First-principles data

r²SCAN+rVV10 run on h-ScN (P63/mmc) finished: theoretical minimum direct band gap = 1.535 eV; vs expt.: ScN (rock-salt, Fm-3m): smallest direct gap 2.1 eV
DFT-PBE run on thortveitite-type Cd2As2O7, under biaxial strain of -0.75% in the (001) plane (remark: doubtful: the differences between the cells may be largely numerical noise or rounding) finished: mh* (harmonic average over directions) = 1.711 mₑ
PBE+D3 run on tetragonal Rb5PI2 (P4/mmm), at 0.5 GPa finished: volume = 50.8 Å3/atom
PBE+U run on triclinic Co6CrO8 (P-1) finished: a = 6.008 Å, lattice parameter b = 6.010 Å, cell length c = 6.010 Å
DFT-PBEsol run on chalcopyrite MgSiN2 (I-42d), +1% uniaxial strain along [001] finished: theoretical minimum direct band gap = 3.604 eV; vs expt.: MgSiN2 (Pna21): smallest direct gap 6.35 eV (film, optical transmittance)
GFN1-xTB (tight binding) run on Ga2AlBAs4 (P3m1), -1.5% uniaxial strain along [1-100] finished: min. optical phonon freq. at Γ (imag. as negative) = 30.37 1/cm
DFT-PBEsol run on orthorhombic In3GaSb2P2 (Cmm2), at 1 GPa finished: min. optical phonon freq. at Γ (imag. as negative) = 43.24 1/cm
DFT-PBEsol run on ZrSn3Se8 (R-3m) finished: E_f = -0.54 eV/atom
DFT-r2SCAN run on orthorhombic ScCdInO4 (Imma), uniaxial [100] strain of -1.5% finished: theoretical minimum direct band gap = 2.423 eV
rev-vdW-DF2 run on trigonal ordered MoSe0.25Te1.75 (P3m1) finished: mh* (harmonic average over directions) = 1.604 mₑ
HSE06@PBE run on rhombohedral InAlO3 (R32) finished: theoretical minimum direct band gap = 4.564 eV
EAM (force field) run on alpha-Zr, under uniaxial strain of +1% in the [0001] direction, other dimensions fixed (remark: without LO-TO splitting) finished: highest optical phonon frequency at Γ = 181 1/cm